* TiRu3Be8 in P3m1, compare: mixture: RPBE RPBE band gap 0.00 eV
* orthorhombic Ca<sub>2</sub>RhO<sub>4</sub> in #64: r²SCAN (remark: the magnetic order is undecided) maximum local magnetic moment 0.52 μ_B, saturation magnetization 0.13 T, magnitude of the spin polarisation of the Fermi-level density of states 100 %, energy gain of the FM state over the most stable alternative spin configuration 1 meV per magnetic atom
* Li2PdP2O7 in Imma: G0W0 with the Bethe-Salpeter equation (from r²SCAN) calculated G0W0+BSE optical gap 1.91 eV, lowest zero-momentum exciton energy E<sub>X</sub> (G0W0/BSE) 1.93 eV, calculated exciton binding energy included in the optical gap 2.11 eV
* orthorhombic Si<sub>2</sub>BP in #17: HSE calculated bandgap 0.5 eV
* MgMo2O5 in Cmcm: HSE calculated E<sub>g</sub>^dir 2.04 eV
* monoclinic K<sub>2</sub>TiS<sub>3</sub> in #15: HSE calculated E<sub>g</sub>^dir 2.18 eV
* orthorhombic ThRu<sub>2</sub>B<sub>2</sub> in #70: r²SCAN heat of formation -0.6 eV atom⁻¹
* tetragonal ZnBe<sub>3</sub>Se<sub>4</sub> in #121, (102) surface plane: r²SCAN surface energy 0.5 J m-2
* CrTaO4 in I41md: r²SCAN shear modulus 115 GPa, tensile modulus 296 GPa; vs measured: CrTaO4 (alloy, P42/mnm): shear modulus 107 GPa, Young's modulus 268 GPa
* wolframite indium orthoniobate: r²SCAN bulk elastic modulus 182 GPa; vs measured: bulk modulus 179 GPa (powder, synchrotron X-ray diffraction under pressure)
* tetragonal ZnBe<sub>3</sub>Te<sub>4</sub> in #121: r²SCAN net magnetic moment μ 0.0 μB per atom
* Sr2TeCl2 in P-3m1, (01-11) surface: r²SCAN surface energy 0.3 J m-2
* Hf2Mn3Ir in R-3m: r²SCAN, by a search for non-collinear orders net magnetic moment (non-collinear calculation) 2.81 μB per formula unit
* tetragonal Li<sub>2</sub>PbGeS<sub>4</sub> in #121: r²SCAN mass density 4.18 g/cc, energy above the convex hull of competing phases -14 meV atom⁻¹, crystal binding energy relative to isolated atoms 3.66 eV atom⁻¹; vs measured: density 4.244 g/cm³ (tetragonal, 173 K, calculated from X-ray cell)
* tetragonal SrBe<sub>2</sub>P<sub>2</sub> in #139: LAK heat of formation -0.8 eV atom⁻¹
* monoclinic CdFe(SO<sub>4</sub>)<sub>2</sub> in #12: r²SCAN+U maximum local magnetic moment 3.46 μ_B, saturation magnetization 0.00 T, energy gain of the FM state over the most stable alternative spin configuration -1 meV per magnetic atom
* trigonal CaAg<sub>2</sub>S<sub>2</sub> in #164: r²SCAN calculated bandgap 1.3 eV
* triclinic MgMo<sub>3</sub>S<sub>4</sub> in #2: HSE calculated E<sub>g</sub>^dir 2.00 eV
* orthorhombic TbAgGa<sub>2</sub> in #62: r²SCAN (remark: 4f levels left out) calculated bandgap 0.0 eV
* triclinic Gd<sub>2</sub>Ni(SO<sub>4</sub>)<sub>2</sub>(TeO<sub>3</sub>)<sub>2</sub> in #2: r²SCAN+U heat of formation -2.1 eV atom⁻¹
* monoclinic NaSnF<sub>5</sub> in #15: the RPA on formation and cohesion (on r²SCAN's orbitals) (remark: from white Sn) formation energy E<sub>f</sub> at the RPA level -2.77 eV atom⁻¹
* cubic Mn<sub>23</sub>C<sub>6</sub> in #225, (111) surface plane: r²SCAN surface energy 1.8 J m-2
* monoclinic SrTeO<sub>3</sub> (strontium tellurite) in #11, (001) surface plane: r²SCAN ionization potential 5.1 eV
* cubic Bi<sub>13</sub>O<sub>20</sub> in #197: HSE atomic volume 17 Å^3/atom; vs measured: volume 16.32 Å³/atom (diffraction)
* hexagonal MnPdGe in #189: r²SCAN atomic volume 15 Å^3/atom; vs measured: volume 15.17 Å³/atom (diffraction)
* Cu2MgSiTeSe3 in Cm: r²SCAN atomic volume 23 Å^3/atom
* orthorhombic ThFeAl<sub>4</sub> in #51: r²SCAN atomic volume 18 Å^3/atom
* orthorhombic Zr<sub>8</sub>Bi in #63, (001) surface plane: r²SCAN surface energy 1.4 J m-2
* hexagonal MnGe (manganese monogermanide) in #194, (10-12) surface plane: r²SCAN vacuum work function 4.8 eV
* Heusler Co2MnSb in Fm-3m: r²SCAN+DMFT at 600 K with a fixed double counting proportion of states on the magnetic ions at the poorer edge of the DMFT band gap, defined as 0 if the gap is absent or set by a broad band 0.00 %
* monoclinic Ca<sub>2</sub>NiWO<sub>6</sub> in #14: HSE calculated bandgap 4.2 eV
* cubic Pd<sub>7</sub>Ga in #225: r²SCAN net magnetic moment μ 0.0 μB per atom